Simulation summary

* tetragonal BaAl4 in I4/mmm, +3% biaxial strain in the (001) plane: DFT-LDA V/N 23.2 Å^3/atom
* rhombohedral K3Li3PAs in R3m: DFT (PBE) (remark: doubtful) hole effective mass (harmonic mean over directions) 1.807 m_0
* hexagonal NaLiS2 in P63/mmc, -3% biaxial strain in the (0001) plane: WC CBM effective mass 0.34 m_0
* tetragonal BaPd2CSe in P4mm, +1% biaxial strain in the (100) plane: DFT-LDA density of states N(E) averaged over approximately EF ± 0.2 eV 0.357 states/eV per atom
* wurtzite CdS in P63mc: BLYP V/N 27.5 Å^3/atom; vs experiment: volume 25.12 Å³/atom (diffraction)
* orthorhombic Ru4RhCo3 in Pmm2, +2% biaxial strain in the (001) plane, other dimensions held: DFT (PBEsol) (remark: doubtful) magnetic moment 0.39 Bohr magnetons per atom
* rhombohedral Cd2SeTe in R3m: bond-order (force field) V/N 30.7 Å^3/atom
* BiF3 in Pnma, -4.5% biaxial strain in the (001) plane, other dimensions held: PET-OMAD-S (machine-learned potential) ΔE vs. the undeformed cell 45.40 meV per atom, mean in-plane normal stress in the tension-positive convention -13.02 GPa
* monoclinic Sn7Si5 in C2: DFT (PBEsol) lowest zone-centre optic mode frequency (negative when imaginary) 45.51 cm-1
* orthorhombic Hf3TiO8 in C222, +2% biaxial strain in the (001) plane: DFT (PBE) (remark: doubtful) CBM effective mass 1.09 m_0
* SiC7 in P-43m, +0.8% biaxial strain in the (001) plane: DFT (PBEsol) ΔE vs. the undeformed cell 2.028 meV per atom, mean in-plane normal stress in the tension-positive convention 6.347 GPa
* orthorhombic In3Ga2P3As2 in Imm2, -0.5% biaxial strain in the (001) plane: SevenNet-l3i5 (machine-learned potential) ΔE vs. the undeformed cell 0.401 meV per atom, mean in-plane normal stress in the tension-positive convention -0.506 GPa
* orthorhombic InS in Pnnm, +4.5% shear strain between [100] and [001]: SevenNet-0 (machine-learned potential) (remark: doubtful: it relaxed to a cell whose proportions differ from the given one's by over 8%; without LO-TO splitting) top zone-centre optical mode 279 cm-1; vs experiment: unstrained InS (Pnnm): highest zone-centre phonon 317.6 cm⁻¹ (single crystal, 300 K, Raman scattering)
* Bi2RuFeO6 in R3: DFT (PBE) (remark: not the ground state; doubtful) magnetic moment 0.39 Bohr magnetons per atom
* SnSe2 in I-42d: PET-MAD-S 1.6+D3(BJ) (machine-learned potential) (remark: doubtful: it relaxed to a cell whose proportions differ from the given one's by over 8%) V/N 30.0 Å^3/atom; vs experiment: SnSe2 (P-3m1): volume 25.73 Å³/atom (diffraction)
* Ti2Mo5CrN8 in P3m1: DFT (PBE) density of states N(E) averaged over approximately EF ± 0.4 eV 0.545 states/eV per atom